Computed values

- PSi (#166), P = 1.5 GPa: DFT (LDA) volume 18.8 Å³/atom; vs experiment: PSi (Cmc21) at ambient pressure: volume = 20.64 Å³/atom (293 K, diffraction)
- In₄PdZn (#123): DFT-r2SCAN density of states within about 0.2 eV of the Fermi level 0.353 states/eV per atom, Drude plasma energy (mean over directions) 7.260 eV, Drude plasma energy (in the basal plane) 7.311 eV, Drude plasma energy (along c) 7.158 eV, resistivity times mean free path, ρλ (mean over directions) 11.24 10⁻¹⁶ Ω m², resistivity times mean free path, ρλ (in the basal plane) 11.10 10⁻¹⁶ Ω m²
- Ba₃Mn₂O₈ (#166): r2SCAN+rVV10 largest spin moment on one atom 1.535 μB
- C₂O₂Rb (#12): DFT (LDA) mean electronic relative permittivity 2.687, long-wavelength refractive index (mean over directions) 1.639
- Nb5Mo (Cmmm), -1.2% uniaxial strain along [010]: MACE-MPA-0 (machine-learned potential) energy relative to the unstrained cell 0.158 meV/atom, uniaxial stress, positive in tension -0.297 GPa
- BaPdZnAs2 (I-4m2): rSCAN volume 22.3 Å³/atom
- F₂Ga₂MoO₈W (#115), [100] axis strained uniaxially by -0.8%: DFT-r2SCAN energy relative to the unstrained cell 0.499 meV/atom, uniaxial stress, positive in tension -1.523 GPa
- Sc3S4 (I4/mmm), +1.6% biaxial strain in the (100) plane, other dimensions held: DFT-PBEsol density of states within about 0.2 eV of the Fermi level 0.274 states/eV per atom, energy relative to the unstrained cell 6.924 meV/atom, mean in-plane stress, positive in tension 3.467 GPa
- HfGeO4 (I41/a), +2.4% uniaxial strain along [100]: optB86b-vdW calculated smallest direct gap 4.286 eV
- Al₂BN₃ (#9), biaxial ε∥ = +2%, (100) plane: PBE0-1/3 calculated smallest direct gap 5.939 eV
- Ca₂LiPSe (#123), -4.5% biaxial strain in (001), no Poisson relaxation: DFT-r2SCAN energy relative to the unstrained cell 49.22 meV/atom, mean in-plane stress, positive in tension -7.429 GPa
- AcZn2VN4 (I-42m): DFT-r2SCAN volume 13.2 Å³/atom